First-principles data

Task: estimate the rVV10 result for CrOCl (space group Pmmn) (remark: in its own antiferromagnetic order).
Answer: magnetic moment per atom 0.00 μ_B/atom

Q: What does revPBE+D3 give for dimorphite (As₄S₃)?
A: The single-crystal elastic constant C33 is 28.8 GPa, the single-crystal elastic constant C44 is 15.7 GPa and the single-crystal elastic constant C66 is 13.4 GPa.

Q: What does vdW-DF-cx give for CdTbCsSe₃ (space group Cmcm)?
A: The volume per atom is 30.6 Å³/atom.
In the lab, CdTbCsSe3 (Cmcm) shows a volume of 31.23 Å³/atom (153 K, diffraction).

Q: What does revPBE+D3 give for B1 YN?
A: The unit cell dimension a is 4.860 angstrom.
In experiments on it, a = 4.877 Å (NaCl type, 296 K).

Q: What does HSEsol give for Li2B4O7 (space group I41cd)?
A: The bulk modulus is 40 GPa.

Task: estimate the MS2 result for orthorhombic SiS₂.
Answer: calculated lowest direct bandgap 3.92 eV

Q: What does r2SCAN0 give for orthorhombic CaCl₂ (space group Pnnm)?
A: The calculated band gap Eg is 8.14 eV.
In the lab, it shows a band gap of 10.5 eV (single crystal, XPS and quantum yield).

Q: What does r2SCAN+rVV10 give for scheelite-type MoBaO₄ (space group I4₁/a) (remark: without LO-TO splitting)?
A: The highest optical phonon frequency at Γ is 910 1/cm.
Experiment gives it a highest zone-centre phonon of 892 cm⁻¹ (spontaneous Raman).